DFT results

crystal  space group  system  method  result  experiment
TiSn2O6  No. 136  temperature: 300  Boltzmann equation in r2SCAN  average lattice thermal conductivity at room temperature from the Boltzmann transport equation with r2SCAN 18.69 W/m·K; κ_lat along the lowest-conductivity axis (T = 300 K, r²SCAN) 17.6 W/m·K; ratio of maximum to minimum directional lattice thermal conductivity at room temperature from the Boltzmann transport equation with the r2SCAN functional 1.19; mean fractional phonon linewidth at room temperature from r²SCAN Boltzmann transport calculations 1.43 %; fraction of the phonon thermal conductivity carried by interband tunneling at room temperature (r2SCAN BTE) 2.85 %  -
PbSnGeTe3  Cm  temperature: 300  Boltzmann equation in r2SCAN  average lattice thermal conductivity at room temperature from the Boltzmann transport equation with r2SCAN 0.83 W/m·K; r2SCAN BTE phonon thermal conductivity κph in the direction of poorest heat conduction at room temperature 0.59 W/m·K; ratio of maximum to minimum directional lattice thermal conductivity at room temperature from the Boltzmann transport equation with the r2SCAN functional 1.63; mean fractional phonon linewidth at room temperature from r²SCAN Boltzmann transport calculations 4.57 %; fraction of the phonon thermal conductivity carried by interband tunneling at room temperature (r2SCAN BTE) 17.27 %  -
Te5S  C2  temperature: 300  Boltzmann equation in r2SCAN+rVV10  average lattice thermal conductivity at room temperature from the Boltzmann transport equation with r2SCAN 1.29 W/m·K; r2SCAN BTE phonon thermal conductivity κph in the direction of poorest heat conduction at room temperature 0.84 W/m·K; ratio of maximum to minimum directional lattice thermal conductivity at room temperature from the Boltzmann transport equation with the r2SCAN functional 2.15; mean fractional phonon linewidth at room temperature from r²SCAN Boltzmann transport calculations 2.42 %; fraction of the phonon thermal conductivity carried by interband tunneling at room temperature (r2SCAN BTE) 4.80 %  -
Cs2RbVTe3Se  No. 31  temperature: 300  Boltzmann equation in r2SCAN+rVV10  average lattice thermal conductivity at room temperature from the Boltzmann transport equation with r2SCAN 0.20 W/m·K; r2SCAN BTE phonon thermal conductivity κph in the direction of poorest heat conduction at room temperature 0.20 W/m·K; ratio of maximum to minimum directional lattice thermal conductivity at room temperature from the Boltzmann transport equation with the r2SCAN functional 1.05; average frequency-normalised phonon broadening at room temperature from r2SCAN including dispersion interactions 6.2 %; proportion of κ_lat due to interband phonon tunnelling at room temperature (r2SCAN with vdW interactions) 54 %  -
Be2SiO4  P-42m  temperature: 300  Boltzmann equation in r2SCAN  average lattice thermal conductivity at room temperature from the Boltzmann transport equation with r2SCAN 92.74 W/m·K; κ_lat along the lowest-conductivity axis (T = 300 K, r²SCAN) 76.0 W/m·K; ratio of maximum to minimum directional lattice thermal conductivity at room temperature from the Boltzmann transport equation with the r2SCAN functional 1.66; mean fractional phonon linewidth at room temperature from r²SCAN Boltzmann transport calculations 0.34 %; fraction of the phonon thermal conductivity carried by interband tunneling at room temperature (r2SCAN BTE) 0.37 %  -
Ag2SiTe3  Cmc21  temperature: 300  Boltzmann equation in r2SCAN+rVV10  average lattice thermal conductivity at room temperature from the Boltzmann transport equation with r2SCAN 0.57 W/m·K; r2SCAN BTE phonon thermal conductivity κph in the direction of poorest heat conduction at room temperature 0.55 W/m·K; ratio of maximum to minimum directional lattice thermal conductivity at room temperature from the Boltzmann transport equation with the r2SCAN functional 1.08; mean fractional phonon linewidth at room temperature from r²SCAN Boltzmann transport calculations 6.39 %; fraction of the phonon thermal conductivity carried by interband tunneling at room temperature (r2SCAN BTE) 16.74 %  -
ZnIn2SnP4  No. 82  temperature: 300, grain: 1000  Boltzmann equation in r2SCAN+rVV10  average lattice thermal conductivity at room temperature from the Boltzmann transport equation with r2SCAN 40.58 W/m·K; r2SCAN BTE phonon thermal conductivity κph in the direction of poorest heat conduction at room temperature 38.63 W/m·K; ratio of maximum to minimum directional lattice thermal conductivity at room temperature from the Boltzmann transport equation with the r2SCAN functional 1.08; mean fractional phonon linewidth at room temperature from r²SCAN Boltzmann transport calculations 0.33 %; fraction of the phonon thermal conductivity carried by interband tunneling at room temperature (r2SCAN BTE) 0.14 %; direction-averaged κL (r2SCAN, phonon BTE, 300 K, grain size 1000 nm) 25.77 W/m·K  -
CuHgZnAlSe4  No. 82  temperature: 300  Boltzmann equation in r2SCAN  average lattice thermal conductivity at room temperature from the Boltzmann transport equation with r2SCAN 2.20 W/m·K; r2SCAN BTE phonon thermal conductivity κph in the direction of poorest heat conduction at room temperature 1.84 W/m·K; ratio of maximum to minimum directional lattice thermal conductivity at room temperature from the Boltzmann transport equation with the r2SCAN functional 1.29; mean relative phonon linewidth at room temperature (r2SCAN) 3.2 %; fraction of the phonon thermal conductivity carried by interband tunneling at room temperature (r2SCAN BTE) 4.65 %  -
PaCoSn  No. 216  temperature: 300  Boltzmann equation in r2SCAN  average lattice thermal conductivity at room temperature from the Boltzmann transport equation with r2SCAN 14.11 W/m·K; r2SCAN BTE phonon thermal conductivity κph in the direction of poorest heat conduction at room temperature 14.11 W/m·K; ratio of maximum to minimum directional lattice thermal conductivity at room temperature from the Boltzmann transport equation with the r2SCAN functional 1.00; mean fractional phonon linewidth at room temperature from r²SCAN Boltzmann transport calculations 0.70 %; fraction of the phonon thermal conductivity carried by interband tunneling at room temperature (r2SCAN BTE) 1.00 %  -
rutile GeO2  No. 136  temperature: 300, grain: 20  Boltzmann equation in r2SCAN  average lattice thermal conductivity at room temperature from the Boltzmann transport equation with r2SCAN 46.75 W/m·K; r2SCAN BTE phonon thermal conductivity κph in the direction of poorest heat conduction at room temperature 39.01 W/m·K; ratio of maximum to minimum directional lattice thermal conductivity at room temperature from the Boltzmann transport equation with the r2SCAN functional 1.60; mean fractional phonon linewidth at room temperature from r²SCAN Boltzmann transport calculations 0.86 %; fraction of the phonon thermal conductivity carried by interband tunneling at room temperature (r2SCAN BTE) 0.56 %; r²SCAN κl,avg at room temperature and grain size d = 20 nm 14.4 W/m·K  GeO2 (P42/mnm): thermal conductivity 52.9 W/(m K) (film, 1100 nm, along c, 300 K, time-domain thermoreflectance)
cubic spinel AgIn5S8  No. 216  temperature: 300  Boltzmann equation in r2SCAN  average lattice thermal conductivity at room temperature from the Boltzmann transport equation with r2SCAN 2.29 W/m·K; r2SCAN BTE phonon thermal conductivity κph in the direction of poorest heat conduction at room temperature 2.29 W/m·K; ratio of maximum to minimum directional lattice thermal conductivity at room temperature from the Boltzmann transport equation with the r2SCAN functional 1.00; mean fractional phonon linewidth at room temperature from r²SCAN Boltzmann transport calculations 3.11 %; fraction of the phonon thermal conductivity carried by interband tunneling at room temperature (r2SCAN BTE) 10.93 %  AgIn5S8 (alloy, Fd-3m): thermal conductivity 2.6 W/(m K) (300 K, absolute steady-state method)
SnGeO4  No. 65  temperature: 300  Boltzmann equation in r2SCAN+rVV10  average lattice thermal conductivity at room temperature from the Boltzmann transport equation with r2SCAN 34.07 W/m·K; κ_lat along the lowest-conductivity axis (T = 300 K, r2SCAN+rVV10) 26.7 W/m·K; ratio of maximum to minimum directional lattice thermal conductivity at room temperature from the Boltzmann transport equation with the r2SCAN functional 1.47; mean fractional phonon linewidth at room temperature from r²SCAN Boltzmann transport calculations 1.00 %; fraction of the phonon thermal conductivity carried by interband tunneling at room temperature (r2SCAN BTE) 1.00 %  -